Computed values

Q: What does r2SCAN meta-GGA give for GaAl2N3 in P4/nmm?
A: The theoretical widest gap near the Fermi level is 3.023 eV and the theoretical gap between filled and empty levels is 3.023 eV.
Experimentally, GaAl2N3 (alloy, P63mc) has a band gap of 4.87 eV (film, optical transmittance and reflectance).

Task: estimate the HSE06 hybrid DFT result for P incorporated on the O sublattice in Ca3BSbO3 in P6_3/mmc (sublattice concentration 1/18).
Answer: theoretical widest gap near the Fermi level 2.060 eV, theoretical gap between filled and empty levels 0.350 eV, net spin moment of the cell 1 μB and largest spin moment on one atom 0.166 μB

Q: What does HSE06 hybrid DFT give for a neutral vacancy on the O sublattice (site 4 of 4) in CdSn3O4 in P2_1/m (simulation box of 32 atoms)?
A: The theoretical widest gap near the Fermi level is 0.248 eV and the theoretical gap between filled and empty levels is 0.248 eV.

Q: What does rVV10 give for a neutral Cl vacancy in Li2TeCl6 in P-31m (27-atom cell)?
A: The theoretical widest gap near the Fermi level is 1.134 eV and the theoretical gap between filled and empty levels is 0.468 eV.

Task: estimate the HSE06 hybrid DFT result for PbCdS2 in P1.
Answer: theoretical widest gap near the Fermi level 1.660 eV and theoretical gap between filled and empty levels 1.660 eV

Task: estimate the DD-r2SCANH+SOC result for a neutral vacancy on the S sublattice (next to 1 Pt and 2 Ti) in TiPtS2Se2 in Pm (simulation box of 24 atoms) (remark: doubtful: the cells may differ in a second way, such as a distortion that only some of them made, so their differences needn't come from the stated change).
Answer: theoretical widest gap near the Fermi level 0.739 eV and theoretical gap between filled and empty levels 0.739 eV

Task: estimate the HISS result for a neutral Ca-on-Bi antisite in BaCaBiBr in R-3m (32-atom cell).
Answer: theoretical widest gap near the Fermi level 0.666 eV, theoretical gap between filled and empty levels 0.666 eV, net spin moment of the cell 1 μB and largest spin moment on one atom 0.200 μB

Task: estimate the GW (G0W0@PBE) result for ordered Mg0.25Cd0.125Zn0.625O in P3m1.
Answer: theoretical widest gap near the Fermi level 1.385 eV and theoretical gap between filled and empty levels 1.385 eV

Q: What does HSE06+D3(BJ) give for I incorporated on the Se sublattice in ordered GeS1.5Se0.5 in Cm (sublattice concentration 1/6)?
A: The theoretical widest gap near the Fermi level is 1.673 eV, the theoretical gap between filled and empty levels is 0.585 eV, the net spin moment of the cell is 1 μB and the largest spin moment on one atom is 0.128 μB.

Task: estimate the DFT (PBEsol) result for Cd incorporated on the Sc sublattice (site 1 of 2) in Lu3ScO6 in R-3 (sublattice concentration 1/4).
Answer: theoretical widest gap near the Fermi level 3.639 eV and theoretical gap between filled and empty levels 0.000 eV

Q: What does HISS give for ordered In0.375Ga0.625P0.875As0.125 in Cm?
A: The theoretical widest gap near the Fermi level is 2.186 eV and the theoretical gap between filled and empty levels is 2.186 eV.

Task: estimate the rVV10 result for Cl incorporated on the Te sublattice in YSiTe3 in P-31m (sublattice concentration 1/18).
Answer: theoretical widest gap near the Fermi level 0.706 eV and theoretical gap between filled and empty levels 0.000 eV

Task: estimate the HISS result for a neutral vacancy on the C sublattice (site 1 of 2) in NaC2O2 in P2_1/c (simulation box of 40 atoms).
Answer: theoretical widest gap near the Fermi level 3.293 eV and theoretical gap between filled and empty levels 3.293 eV

Q: What does HSE06 hybrid DFT give for a neutral Sn antisite on the Te site (5-fold site) in Cs2PbSn2Te4 in C2/m (simulation box of 27 atoms)?
A: The theoretical widest gap near the Fermi level is 0.398 eV, the theoretical gap between filled and empty levels is 0.398 eV, the net spin moment of the cell is 2 μB and the largest spin moment on one atom is 0.534 μB.

Task: estimate the M05-2X result for a neutral vacancy on the Te sublattice (site 3 of 4) in Cd2HgSeTe2 in P3m1 (simulation box of 36 atoms).
Answer: theoretical widest gap near the Fermi level 3.343 eV and theoretical gap between filled and empty levels 3.343 eV

Q: What does mTASK give for CsScHgF6 in P312?
A: The theoretical widest gap near the Fermi level is 5.159 eV and the theoretical gap between filled and empty levels is 5.159 eV.